formula & symmetry & system & functional & remark & result & expt. \\
\hline
Cu$_2$ZnSnO$_4$ & Pmm2, no. 25 & - & r2SCAN+D3(BJ) & - & electronic DOS in a window of about ±0.4 eV centered on the Fermi energy 0.146 states/eV per atom; electron spin polarization in an energy window around E$_F$ -0.55 %; maximum atom-resolved spin moment 0.628 μ_B & - \\
Ba$_7$Au$_2$In$_2$ & C2/m, no. 12 & neutral vacancy on the barium sublattice (site 1 of 3), relative to the pure elements, supercell of 33 atoms & GGA-PBEsol & - & formation enthalpy 1.59 eV & - \\
MgTi$_2$Pt$_2$ & P4/mbm, no. 127 & (100) surface, 7.5 Å thick film & HSE12s & - & vacuum work function 4.21 eV & - \\
IrRh$_2$CoAl$_4$ & R$\bar{3}$m, no. 166 & (11$\bar{2}$0) surface, 10.4 Å thick film & r²SCAN & - & surface energy γ 2.11 J m⁻² & - \\
W$_2$Mo$_3$S$_6$Se$_4$ & Cm, no. 8 & sheet, 1-layer & HSE06+D3(BJ) & - & calculated energy band gap 2.06 eV & - \\
BeO & P42/mnm & Ru substituting for Be, 1 in 16 & r²SCAN & doubtful: two programs disagree under PBEsol & maximum atom-resolved spin moment 1.524 μ_B & - \\
ThSi2-type YSi2 & I41/amd & (110) surface, 13.8 Å film & r2SCAN+SOC & - & electronic DOS in a window of about ±0.2 eV centered on the Fermi energy 0.432 states/eV per atom & - \\
WSSe & P-6m2 & Fe substituting for W (next to 6 S), 1 in 8 & rev-vdW-DF2 & - & total spin magnetic moment of the cell 2.002 μ_B; maximum atom-resolved spin moment 1.770 μ_B & - \\
Ca$_2$MgAl$_3$ & R$\bar{3}$m, no. 166 & substitutional tin on the aluminum site, site fraction 1/24 & r2SCAN+D3(BJ)-ATM & - & substitution energy E$_{sub}$ -0.53 eV & - \\
TiTa$_2$Ru$_4$Al & R$\bar{3}$m, no. 166 & (11$\bar{2}$0) surface, 4.3 Å thick film & r²SCAN & - & surface energy γ 2.55 J m⁻² & - \\
V$_2$WMo$_2$ & R$\bar{3}$m, no. 166 & (0001) surface, 8.9 Å thick film & HSE & - & calculated energy band gap 0.00 eV & - \\
1T-PdSe$_2$ & - & sheet, 2-layer slab & rVV10 & - & electronic DOS in a window of about ±0.2 eV centered on the Fermi energy 0.463 states/eV per atom & - \\
Sc$_2$O$_2$ClBr & Pmm2, no. 25 & sheet, 1-layer & N12 & - & reciprocal of the direction-averaged inverse hole effective mass 1.213 mₑ & - \\
Hf3ZrTiSe10 & Cm & sheet, 1 layer & DFT-LDA & - & electron affinity (EA) 5.46 eV & - \\
Ti$_4$Mo$_2$Si$_5$ & C2/c, no. 15 & substitutional arsenic on the silicon site (next to 4 Mo, 2 Si and 4 Ti), site fraction 1/20 & PET-OMAD-S (machine-learned potential) & - & substitution energy E$_{sub}$ 0.64 eV & - \\
CaYPd6 & P-6m2 & neutral Ca-on-Y antisite, 48-atom cell, from the pure elements & rev-vdW-DF2 & doubtful: it includes the strain energy of another functional's geometry & formation enthalpy 1.47 eV & - \\
MgLa$_2$SiO$_6$ & I4/m, no. 87 & (100) surface, 8.0 Å thick film & r²SCAN & - & surface energy γ 1.28 J m⁻² & - \\
TaNb$_5$As$_2$P$_4$ & P1, no. 1 & substitutional titanium on the tantalum site, site fraction 1/4 & r²SCAN & - & calculated energy gap between occupied and unoccupied states 0.000 eV & - \\
KNaSn$_2$Cl$_6$ & R3, no. 146 & neutral vacancy on the chlorine sublattice (site 1 of 2), 30-atom simulation cell & r²SCAN & - & total spin magnetic moment of the cell 1 μ_B; maximum atom-resolved spin moment 0.265 μ_B & - \\
Mn$_8$Si & I4/mmm, no. 139 & - & SevenNet-l3i5 (machine-learned potential) & - & Hill-averaged shear modulus G$_H$ 70.35 GPa; Young's modulus (Voigt–Reuss–Hill average) 189.2 GPa; elastic constant C$_{11}$ 344.5 GPa; elastic constant C$_{12}$ 82.87 GPa; elastic constant C$_{13}$ 185.9 GPa; elastic constant C$_{33}$ 230.8 GPa & - \\
MgPd$_5$Ag$_4$ & P4/mmm, no. 123 & (101) surface, 6.2 Å thick film & r2SCAN+rVV10 & - & surface energy γ 1.77 J m⁻² & - \\
BaCuCrTe3 & P21/m & - & GGA-PBEsol & doubtful: the moment doesn't fit the electron count, so bands are partly filled on this k-mesh & calculated energy gap between occupied and unoccupied states 0.000 eV & - \\
Mn3Ge & R-3m & - & PET-OMat-S (machine-learned potential) & - & bulk modulus B 163 GPa & Mn3Ge (hexagonal kagome, antiferromagnetic, P63/mmc): bulk modulus = 65.9 GPa (single crystal, 300 K, resonant ultrasound spectroscopy) \\
Hf$_2$Ge & I4/mcm, no. 140 & (100) surface, 6.5 Å thick film & r²SCAN & - & surface energy γ 2.57 J m⁻² & - \\